Simulation summary

tetragonal CsRb2HfF7 (No. 127) (compare: mixture) was studied in LDA, where its LDA equilibrium volume equals 17.66 Å3/atom and its E_f (LDA) equals -3.479 eV per atom.
Within r2SCAN, tetragonal Li6PdBr6Cl2 (No. 139) is found to have a mean atomic volume of 21 Å3/atom.
BaScO2F (P4/mmm) was studied in r2SCAN, where its formation enthalpy equals -3.7 eV per atom.
Within r2SCAN+U, mikasaite (Fe2(SO4)3) is found to have a theoretical VBM–CBM gap of 2.6 eV.
Within r2SCAN+rVV10, trigonal Li4P2Se6 (No. 162) is found to have a mean atomic volume of 20 Å3/atom.
Within r2SCAN, CePd2P2 (I4/mmm) is found to have a net magnetic moment μ of 0.0 μ_B/atom. As measured, it has a saturation moment per atom of 0.386 μB (ThCr2Si2-type tetragonal, single crystal, VSM magnetometry).
rhombohedral Pb5I2F8 (No. 160) was studied in r2SCAN+rVV10, where its net magnetic moment μ equals 0.0 μ_B/atom.
Within PBE, tetragonal CeC2 (No. 139) is found to have a formation enthalpy of -0.2 eV per atom. As measured, it has a formation enthalpy of -97.1 kJ/mol, or -0.335 eV/atom (tetragonal, 298 K).